Computed values

Crystal	Space group	Case	Method	Remark	Bulk modulus [GPa]	experimental value
MgSc3Pt2	P4/mmm	-	PBEsol	-	91	-
Zn4Pd6SnPb	C2/m	-	PET-OMat-S (machine-learned potential)	-	110	-
intermetallic Fe4Mn8In3Ga	Pm-3m	-	MACE-MPA-0 (machine-learned potential)	-	111	-
intermetallic HfZnMn	I4mm	-	r2SCAN	doubtful: it relaxed to a cell whose proportions differ from the given one's by over 8%	107	-
lithium cadmium indium selenide (LiCdInSe3)	Cm	-	MACE-MPA-0 (machine-learned potential)	-	32	-
MgAgScSe3	Cm	-	PBEsol	-	52	-
cesium copper selenide (CsCuSe)	P63/mmc	-	PET-MAD-S 1.6 (machine-learned potential)	-	34	-
magnesium mercury zinc telluride (MgHgZn2Te4)	Aem2	-	PET-OMAD-S+D3(BJ) (machine-learned potential)	-	48	-
BeMg2SSe2	Imm2	-	r2SCAN	-	62	-
intermetallic AgPd2Zn	Fm-3m	started as Fm-3m	r2SCAN	-	148	-
W	Im-3m	-	PET-OMat-S (machine-learned potential)	-	293	bulk modulus = 299 GPa (single crystal, from elastic constants)
zircon lutetium orthovanadate	-	-	HSE06	-	146	bulk modulus = 147 GPa (powder, high-pressure X-ray diffraction in methanol-ethanol)
Sr (strontium)	Im-3m	-	r2SCAN+rVV10	-	11	Sr (Fm-3m): bulk modulus = 11.6 GPa (300 K)
Hg6S3Se2Te	R3m	-	Stillinger-Weber (force field)	-	56	-
CuIn5S4Se4	P-42m	-	r2SCAN	-	36	-
Hg3Zn4S3Te4	R3m	-	Stillinger-Weber (force field)	-	70	-
Ga2Al2NP3	Cm	-	GFN1-xTB (tight binding)	-	72	-
Lu3TlC	Pm-3m	-	r2SCAN	-	95	-
Zr2MnIr2NiAl2	P-4m2	-	PBEsol	-	200	-
strontium indium aluminum sulfide (SrInAlS4)	P4/nbm	-	PBEsol	-	37	-
In3AlGa2N3Sb3	P31m	-	r2SCAN	-	74	-
manganese gallium bismuth oxide (MnGa2BiO8)	Cmmm	-	PBEsol	-	189	-
Cd3NbAu4	P4/mmm	-	PET-MAD-S 1.6 (machine-learned potential)	-	110	-
ScSbSe3	P21/m	-	SevenNet-l3i5+D3(BJ) (machine-learned potential)	-	35	-
intermetallic Mg5Ir6Al	Immm	-	MACE-MPA-0 (machine-learned potential)	-	160	-
1T-palladium diselenide	P-3m1	-	rVV10	-	62	-
Cd3Hg2SeTe4	R3m	-	SevenNet-0 (machine-learned potential)	-	35	-
Li3NpS4	Fmmm	-	SevenNet-l3i5 (machine-learned potential)	-	44	-
lanthanum indium sulfide (LaInS2)	R-3m	-	PET-MAD-S 1.6 (machine-learned potential)	-	46	-
intermetallic Pt2CoNiAl4	P4mm	-	PET-OMat-S (machine-learned potential)	-	174	-
TaWS3Se	P3m1	-	r2SCAN+D3(BJ)	-	58	-
calcium lithium arsenide (CaLiAs)	P-6m2	-	LDA	-	49	-